According to PBEsol, TlInSn2Bi2 (space group Pc) (remark: doubtful) has a density of states within about 0.4 eV of the Fermi level of 0.483 states/eV per atom.

At the r2SCAN level, MgLa2Co2 (space group Cmmm, no. 65) ([001] axis strained uniaxially by -2.4%) shows a net moment of 0.40 μB per atom.

According to SCAN+rVV10, Cd5Cu (space group Pmmm, no. 47) has a density of states within about 0.2 eV of the Fermi level of 0.274 states/eV per atom.

According to r2SCAN, CuTlS2 (space group P-4m2) has a reflectance at 589 nm of 27.57 %, a refractive index at 589 nm of 2.409, an extinction coefficient at 589 nm of 1.297, a refractive index at 193 nm of 1.969 and an extinction coefficient at 193 nm of 1.669.

At the WC level, GaAlPAs (space group P3m1, no. 156) (ε_biax = +3% in the (0001) plane, all other strains zero) shows a hole mass (harmonic mean over directions) of 0.180 m_e, an energy relative to the unstrained cell of 22.24 meV/atom and a mean in-plane stress, positive in tension of 5.093 GPa.

At the r2SCAN level, Hf2Pd3Ag (space group P4mm, no. 99) shows a volume of 17.1 Å³ per atom.

Experimentally, Mn2B (phase not stated) has a band gap of 0 eV (a metal, no gap). According to TPSS, Mn2B (space group Fddd, no. 70) has a theoretical band gap of 0.00 eV.

According to PBEsol, BaMgF4 (space group Cmcm, no. 63) ([010] axis strained uniaxially by +3%) has a mean electron mass of 0.51 electron masses.

According to r2SCAN, BaAg2SiO3Se (space group Cmm2) (+2% biaxial strain in the (100) plane) has an energy relative to the unstrained cell of 3.721 meV/atom and a mean in-plane stress, positive in tension of 1.615 GPa.

According to HSE06, BaLaFeSnO6 (space group Pc, no. 7) (constrained to the SrLaFeSnO6 lattice) has an elastic Debye temperature of 491.0 K.

According to PET-MAD-S 1.6 (machine-learned potential), CdHgTiSe4 (space group I-4, no. 82) has an energy of formation of -0.75 eV per atom.

According to r2SCAN, Ag2CoAl3 (space group P3m1, no. 156) has a spin polarisation near the Fermi level of -9.32 % and a largest spin moment on one atom of 1.595 μB.

According to PET-OMat-S (machine-learned potential), TaZrCoSi2 (space group C2/m, no. 12) (remark: without LO-TO splitting) has a top optical phonon of 445 cm⁻¹.

According to HSE06, Ti3TaIn2C2 (space group P3m1, no. 156) has a theoretical band gap of 0.00 eV.

At the MACE-MPA-0 (machine-learned potential) level, epsilon-CoSi ([111] axis strained uniaxially by -1%) shows a volume of 10.7 Å³ per atom.

At the HSE06 level, Nb5W4Co (space group P4/mmm, no. 123) (ε_biax = +3% in the (100) plane) (remark: not the ground state; doubtful) shows a volume of 16.8 Å³ per atom.

At the PBEsol level, RbNa5As2 (space group Immm) (-1% biaxial strain in the (010) plane) shows a volume of 30.8 Å³ per atom.

In experiments on unstrained C10H10F6IN2P (C2/m), the volume is 12.43 Å³/atom (170 K, diffraction). At the r2SCAN+D4 level, C10H10F6IN2P (space group C2/m) (-1% biaxial strain in the (100) plane) shows a volume of 11.7 Å³ per atom.

Experimentally, TaC (Fm-3m) has a shear modulus of 221 GPa and a Young's modulus of 560 GPa. At the PET-OMAD-S (machine-learned potential) level, TaC (space group P6_3/mmc, no. 194) shows a shear modulus (Hill average) of 83.00 GPa, a Young's modulus (Hill average) of 224.5 GPa, an elastic constant C11 of 336.4 GPa, an elastic constant C12 of 289.4 GPa, an elastic constant C13 of 85.94 GPa and an elastic constant C33 of 708.5 GPa.

At the r2SCAN level, GaAl5P4As2 (space group Cm, no. 8) (ε_biax = +2% in the (001) plane) shows a lattice constant a of 14.81 Å, a lattice constant b of 3.986 Å, a lattice constant c of 9.196 Å, a density of 3.045 g/cm³, a mean distance to the nearest neighbour of 2.396 Å and a shortest distance from P to its first shell of neighbours of 2.368 Å.

At the HSE06 level, PtNi2CuRu4 (space group P4mm, no. 99) shows a theoretical band gap of 0.00 eV.

According to r2SCAN, ordered Cd0.2Zn0.8O (space group I4/mmm, no. 139) (ε_biax = +2% in the (001) plane, all other strains zero) has an energy relative to the unstrained cell of 8.965 meV/atom and a mean in-plane stress, positive in tension of 6.513 GPa.

At the rVV10 level, CaH2S2 (space group P-3m1, no. 164) shows a bulk modulus of 21 GPa.

At the HSE06 level, RuPd2NiSi4 (space group Pm, no. 6) shows a density of states within about 0.2 eV of the Fermi level of 0.144 states/eV per atom.